Simulation summary

Experiment gives AlWO4 (C2/m) a volume of 9.78 Å³/atom (diffraction). Within r2SCAN, AlWO4 [C2/m] is found to have an average volume per atom of 9.9 A^3/atom.

RbCoO₂ [I-42d] was studied in HSE06, where its average volume per atom equals 16.3 A^3/atom.

Ba₅Zr₄O₁₂ [I4/mmm] was studied in PBEsol, where its average volume per atom equals 15.8 A^3/atom.

ScZrOs₂ [Fm-3m] was studied in r2SCAN, where its average volume per atom equals 16.9 A^3/atom.

Within rev-vdW-DF2, Ge₃As₂Te₆ [P6₃mc] is found to have an average volume per atom of 27.7 A^3/atom.

CsBa₂Pu₂O₆F [Cmcm] was studied in r²SCAN+rVV10, where its average volume per atom equals 18.4 A^3/atom.

Within r²SCAN+rVV10, Sr₃GeSe₃S [R3m] is found to have an average volume per atom of 28.7 A^3/atom.

Within r2SCAN, SnO(SO₄) [C2/c] is found to have an average volume per atom of 12.6 A^3/atom.

TaW₃₀N₄₈ [P-31m] was studied in r2SCAN, where its average volume per atom equals 11.0 A^3/atom.

LiHgAl₃Si₃O₁₂ [P6₃] was studied in r2SCAN, where its average volume per atom equals 13.9 A^3/atom.

HfC₃ [P-3] was studied in r2SCAN, where its average volume per atom equals 10.2 A^3/atom.

Within r2SCAN, Sc₄Zr₉S₂₄ [C2/m] is found to have an average volume per atom of 23.7 A^3/atom.

Within r2SCAN, Bi₂Cd₃O₆ [P-1] is found to have an average volume per atom of 16.4 A^3/atom.

BeSi₄O₉ [Ccc2] was studied in r2SCAN, where its average volume per atom equals 12.5 A^3/atom.

Within PBE0, zinc fluoroberyllate [I4₁/amd] is found to have an average volume per atom of 10.0 A^3/atom.

La₆SnTe₇ [P2₁] was studied in r²SCAN+rVV10, where its average volume per atom equals 32.3 A^3/atom.

Within r2SCAN, Ac₄Ti₃O₁₂ [R-3] is found to have an average volume per atom of 13.0 A^3/atom.

Hg₃(BF₄)₂F₄ [C2/c] was studied in HSE06+D3, where its average volume per atom equals 14.8 A^3/atom.

Within PBEsol, NiPt₃Si₄ [Pm] is found to have an average volume per atom of 14.1 A^3/atom.

Within r²SCAN+rVV10, TaHO₂ [R3m] is found to have an average volume per atom of 9.7 A^3/atom.

Within r²SCAN+rVV10, MgInAl2AsSe4 [P1] is found to have an average volume per atom of 25.8 A^3/atom.

Within r²SCAN+rVV10, LiGdHg10Se4S8 [P1] is found to have an average volume per atom of 26.5 A^3/atom.

Cs2C12Te3 [P2/m] was studied in r²SCAN+rVV10, where its average volume per atom equals 21.3 A^3/atom.

RbKHf₄Sb₄ON [P4/mmm] was studied in r2SCAN, where its average volume per atom equals 26.4 A^3/atom.